Simulation summary

Ag1 Br5 Li4 (space group I4/mmm)
functional: PET-MAD-S 1.6 (machine-learned potential)
K0: 33 GPa

Al3 In3 N5 P1 (space group P3m1)
functional: PET-OMat-S (machine-learned potential)
K0: 128 GPa

rock-salt ScS (space group Fm-3m)
functional: optB88-vdW
K0: 104 GPa

SnSi5 (space group P3m1)
functional: MACE-MPA-0 (machine-learned potential)
K0: 76 GPa

ZnGeN2 (space group R3m)
functional: MACE-MPA-0 (machine-learned potential)
K0: 147 GPa

PbSn3Ge4 (space group Amm2)
functional: SevenNet-0 (machine-learned potential)
K0: 42 GPa

Mo1 S8 Sn1 W2 (space group P-6m2)
functional: GFN1-xTB (tight binding)
remark: doubtful: it relaxed to a cell whose proportions differ from the given one's by over 8%
K0: 68 GPa

Ba2 O6 Ti1 V1 (space group P4/mmm)
functional: SevenNet-l3i5 (machine-learned potential)
K0: 153 GPa

Na1 Nb1 Se2 (space group P63/mmc)
functional: optB88-vdW
K0: 67 GPa

Ba2 O6 Pb1 Sn1 (space group P4/mmm)
functional: SevenNet-l3i5 (machine-learned potential)
K0: 116 GPa

AuPd3 (space group Pm-3m), on the lattice of AuAg3
functional: DFT-PBEsol
K0: 110 GPa

BaSnO3 (space group Pm-3m), on the lattice of BaFeO3
functional: DFT-PBEsol
K0: 328 GPa
observed: unstrained BaSnO3 (Pm-3m): bulk modulus = 145.8 GPa (polycrystal, 95% dense, ultrasonic pulse-echo)